PrIr2Zn4 [I4/mmm] was studied in DFT (r2SCAN), where its ΔHf equals -0.4 eV/atom.
Ta2W3Mo4 [P-3m1] was studied in DFT (r2SCAN), where its ΔHf equals -0.1 eV/atom.
Sc5HfO2N4 [C2/m] was studied in DFT (r2SCAN), where its ΔHf equals -2.6 eV/atom.
Within DFT (r2SCAN), ZnAlAsS [R3m] is found to have a ΔHf of -0.8 eV/atom.
chromyl fluoride [P2_1/c] was studied in r2SCAN+rVV10, where its ΔHf equals -2.0 eV/atom.
rock salt zirconium carbide was studied in DFT-PBEsol, where its ΔHf equals -0.9 eV/atom. In experiments on ZrC (Fm-3m), the formation enthalpy is -47.7 kcal/mol, or -1.03 eV/atom (cubic).
Within DFT (r2SCAN), YTe2 [C2/m] is found to have a ΔHf of -1.4 eV/atom.
lanthanum stannate [Fd-3m] was studied in DFT (r2SCAN), where its ΔHf equals -2.8 eV/atom. In the lab, it shows a formation enthalpy of -3091 kJ/mol (drop solution calorimetry with the oxides' enthalpies).